{"formula": "strontium sulfide", "case": "(001)-oriented film, approx. thickness 12 Å, Mg instead of the outermost Sr", "xc": "revPBE", "E_vac − E_CBM [eV]": 4.03}
{"formula": "ordered AlSe0.5S0.5", "case": "bismuth atom occupying a sulfur lattice site in a sheet, 1 of 8 replaced", "xc": "DFT (PBEsol)", "remark": "doubtful", "E_vac − E_CBM [eV]": 5.14}
{"formula": "Si2CGe (11-20) surface", "sg": "No. 160", "case": "5.0 Å thick layer", "xc": "r2SCAN meta-GGA", "remark": "doubtful: the cells may differ in a second way, such as a distortion that only some of them made, so their differences needn't come from the stated change", "density of states at the Fermi level [states/eV per atom]": 0.313}
{"formula": "Sn3PtSe8", "sg": "No. 166", "xc": "DFT (PBEsol)", "remark": "doubtful: the gap is so narrow that the bands may be inverted", "me* [m₀]": 0.59}
{"formula": "Li2TaNbO6 (010) surface", "sg": "No. 38", "case": "13.1 Å thick layer", "xc": "HSE06@PBE", "E_vac − E_CBM [eV]": 3.48}
{"formula": "HfPtSi (010) surface", "sg": "No. 62", "case": "5.9 Å thick layer", "xc": "DFT (PBE)", "electron work function [eV]": 4.52}
{"formula": "Zn2SeO", "sg": "No. 65", "xc": "DFT (PBE)", "me* [m₀]": 0.10}
{"formula": "ordered Hf0.5Ti0.5O2 (100) surface", "sg": "No. 5", "case": "9.7 Å thick layer", "xc": "HSE06 hybrid DFT", "theoretical bandgap energy [eV]": 4.69, "measured": "Hf0.5Ti0.5O2 (orthorhombic, Pbcn): optical gap = 3.42 eV (nanostructure, nanocrystalline sputtered film, allowed indirect transition, optical transmission)"}
{"formula": "stannite CZTSe", "case": "nickel atom occupying a copper lattice site, 1 of 8 replaced", "xc": "MACE-MPA-0 (machine-learned potential)", "substitution energy [eV]": 0.47}
{"formula": "C11b FeAl2 (100) surface", "case": "5.9 Å thick layer", "xc": "DFT (PBE)", "remark": "doubtful", "theoretical bandgap energy [eV]": 0.00}
{"formula": "InAlSeTe", "sg": "No. 156", "case": "2D sheet, 1 ML", "xc": "rev-vdW-DF2", "remark": "doubtful", "E_vac − E_CBM [eV]": 4.35}
{"formula": "Cd3SSeTe", "sg": "No. 156", "case": "neutral selenium-site vacancy, 24-atom host supercell, chemical potentials taken from the elemental phases", "xc": "DFT (PBE)", "remark": "doubtful: it includes the strain energy of another functional's geometry", "E_form [eV]": 2.24}
{"formula": "YSc3AlN5", "sg": "No. 160", "case": "sulfur atom occupying a nitrogen lattice site (site 1 of 5), 1 of 15 replaced", "xc": "MACE-MPA-0 (machine-learned potential)", "substitution energy [eV]": 0.72}
{"formula": "tetragonal tin monoxide", "case": "2D sheet, 1 ML", "xc": "PBE+D3(BJ)", "E_vac − E_CBM [eV]": 2.36, "measured": "SnO (P4/nmm): electron affinity = 3.8 eV (printed film about 4 nm thick, UPS)"}
{"formula": "calcium chloride", "sg": "No. 166", "case": "sulfur atom occupying a chlorine lattice site, 1 of 32 replaced", "xc": "DFT-LDA", "remark": "doubtful: it includes the strain energy of another functional's geometry", "substitution energy [eV]": 3.30}
{"formula": "C15 LaRu2", "case": "platinum atom occupying a ruthenium lattice site, 1 of 16 replaced", "xc": "r2SCAN meta-GGA", "density of electronic states g(E) within roughly 0.4 eV on either side of the Fermi level [states/eV per atom]": 1.222}
{"formula": "rocksalt zirconium nitride (001) surface", "sg": "No. 225", "case": "6.8 Å thick layer", "xc": "DFT (PBEsol)", "surface formation energy [J/m2]": 1.59}
{"formula": "Ga2AlPAs2 (100) surface", "sg": "No. 119", "case": "4.0 Å thick layer", "xc": "DFT (PBEsol)", "surface formation energy [J/m2]": 0.64}
{"formula": "PdSn4", "sg": "Ccce", "case": "(001) surface, 9.8 Å film", "xc": "DFT (PBE)", "nearest-neighbor distance averaged over all atoms [Å]": 2.726, "slab thickness between the outermost nuclei [Å]": 8.430, "smallest interatomic separation [Å]": 2.683}
{"formula": "ordered AlAs0.5Sb0.5 (11-20) surface", "sg": "No. 160", "case": "6.3 Å thick layer", "xc": "DFT (PBE)", "surface formation energy [J/m2]": 0.61}
{"formula": "GeSi2", "sg": "No. 12", "xc": "PET-OMat-S (machine-learned potential)", "atomic volume [Å³/atom]": 21.4}
{"formula": "LaYAlGaO6", "sg": "No. 146", "case": "neutral yttrium-site vacancy, 40-atom host supercell, chemical potentials taken from the elemental phases", "xc": "DFT (PBE)", "E_form [eV]": 11.81}
{"formula": "InGaS3", "sg": "R32", "case": "(10-10) surface, 7.4 Å film", "xc": "HSE06@PBE", "theoretical smallest direct gap [eV]": 2.251, "measured": "bulk InGaS3 (P61): band gap = 2.73 eV (imaging spectroscopic ellipsometry)"}
{"formula": "ordered Sn0.25Si0.25Ge0.5", "sg": "No. 122", "case": "neutral silicon-on-germanium antisite, biaxially strained by -3% in the (001) plane, supercell of 32 atoms, pure-element chemical potentials", "xc": "DFT (PBE)", "remark": "doubtful: it includes the strain energy of another functional's geometry", "E_form [eV]": 0.00}
{"formula": "nickel(II) oxide (110) surface", "sg": "No. 225", "case": "4.5 Å thick layer", "xc": "optB86b-vdW", "remark": "not the ground state", "spin polarisation in the vicinity of the Fermi level [%]": 0.51}
{"formula": "SnSi3Ge4", "sg": "Pmm2", "case": "neutral Ge vacancy (next to 2 Si and 2 Sn), 32-atom cell, from the pure elements", "xc": "DFT (PBEsol)", "E_form [eV]": 1.94}
{"formula": "Co2HfSi2 (100) surface", "sg": "No. 139", "case": "5.5 Å thick layer", "xc": "MACE-MPA-0 (machine-learned potential)", "surface formation energy [J/m2]": 2.42}
{"formula": "GaAlInH9", "sg": "No. 156", "xc": "DFT (PBE)", "atomic volume [Å³/atom]": 11.8}
{"formula": "NbNiAl2 (100) surface", "sg": "No. 119", "case": "7.6 Å thick layer", "xc": "PET-OMat-S (machine-learned potential)", "surface formation energy [J/m2]": 1.72}
{"formula": "ZrWS4", "case": "2D sheet", "xc": "MACE-MPA-0 (machine-learned potential)", "average in-plane Young's modulus Y2D [N/m]": 74.02}
{"formula": "Au", "sg": "Fm-3m", "case": "(111) surface, 18.8 Å film", "xc": "WC+SOC", "density of electronic states g(E) within roughly 0.2 eV on either side of the Fermi level [states/eV per atom]": 0.311}
{"formula": "wurtzite indium antimonide (11-20) surface", "case": "6.9 Å thick layer", "xc": "r2SCAN meta-GGA", "E_vac − E_CBM [eV]": 4.20, "measured": "InSb (phase not stated): electron affinity = 4.59 eV (77 K)"}